Calculated properties

Experimentally, SrRu2O6 (P-31m) has a = 5.204, c = 5.234 Å (295 K, X-ray powder diffraction). When SrRu2O6 (P-31m) is calculated with r²SCAN, the lattice parameter a is 5.266 Å, the lattice constant c is 5.113 Å, the ρ is 5.217 g/cm^3 and the ⟨d_NN⟩ is 2.000 Å.
When Ni2FeTa (I4/mmm) is calculated with EAM (force field) (remark: without LO-TO splitting), the maximum zone-center phonon frequency (no LO-TO splitting) is 287 1/cm.